Simulation summary

Zn2Cd2S3Se (P3m1, #156); TASK; computed E_g: 2.73 eV
Cd5S3Se2 (R3m, #160), (0001) biaxial strain, ε = +3%; AM05; computed E_g: 0.66 eV
orthorhombic perovskite NbRbO3, +2.4% [001] uniaxial strain; GW (G0W0@PBE); computed E_g: 3.85 eV
ScZnAlC2 (P-4m2); DFT-HSE06; computed E_g: 1.46 eV
GaInN2 (Cm, #8), uniaxial [001] strain of -4.5%, laterally clamped; DFT-PBEsol; computed E_g: 0.61 eV [expt.: In0.5Ga0.5N (alloy, wurtzite, P63mc): band gap 1.75 eV (film, 295 K, optical absorption)]
ZnGa6SiN8 (P-42m), +2.4% shear strain between [110] and [001]; HSE06@PBE; computed E_g: 3.09 eV
InAl5P2As4 (Pmm2), +1.2% biaxial strain in the (010) plane; DFT-PBEsol; computed E_g: 1.13 eV
WO3 (P4/ncc), at 8 GPa; HSE06@PBE; computed E_g: 2.97 eV [expt.: WO3 (P21/c) at ambient pressure: band gap 2.8 eV (approximate)]
TiZr2HfO8 (Amm2, #38); DFT-PBEsol; computed E_g: 2.78 eV
α-GeTe (R3m); DFT-r2SCAN; computed E_g: 0.59 eV [expt.: optical gap 0.5 eV]
2H-WSSe (P63mc, #186), (0001) biaxial strain, ε_∥ = +2%, ε_⊥ = 0; r2SCAN+D3(BJ); computed E_g: 0.88 eV [expt.: WSSe (P3m1): optical gap 1.89 eV (film, 1 layer, 4 K, reflectance contrast and photoluminescence)]
Al3As2Sb (P3m1, #156), (0001) biaxial strain, ε = +1%; PBE0@PBE; computed E_g: 1.64 eV
MgSn5O6 (P4mm), +3% biaxial strain in the (001) plane; HSE06@PBE; computed E_g: 1.58 eV
NaSe2NbO7 (Cmcm); vdW-DF-cx; computed E_g: 2.39 eV
marcasite-type RuAs2 (Pnnm, #58); HSE06@PBE (remark: doubtful: the k-points may have missed a band edge, or a crossing of bands); computed E_g: 0.94 eV [expt.: band gap 0.69 eV (powder, temperature-dependent resistivity)]
Ge2SeTe (Cm, #8), (010) biaxial strain, ε = +1%; PBE0@PBE; computed E_g: 1.31 eV
GeSi3O8 (P3, #143); PBE0@PBE; computed E_g: 7.40 eV
ZnPbS2 (R-3m, #166); PBE+SOC; computed E_g: 0.22 eV
SnFeCu2Se4 (I-42m, #121), (001) biaxial strain, ε = +1%; DFT-r2SCAN; computed E_g: 0.00 eV [expt.: SnFeCu2Se4 (stannite, I-42m): optical gap 1.18 eV (approximate, film grown at 400 C, UV-visible spectrophotometry)]
Mo2W2Se7Te (P3m1, #156), (0001) biaxial strain, ε = -3%; GFN1-xTB (tight binding); computed E_g: 0.46 eV
MgSiP2 (Pna21, #33); DFT-r2SCAN; computed E_g: 2.11 eV [expt.: MgSiP2 (chalcopyrite, I-42d): band gap 2.03 eV]
SnCdCu2O4 (P312, #149); DFT-PBEsol; computed E_g: 0.00 eV
NbTaS2Se2, 2D sheet; WC; computed E_g: 0.00 eV
hcp Sc (P63/mmc, #194); RPBE; computed E_g: 0.00 eV [expt.: band gap 0 eV (a metal, no gap)]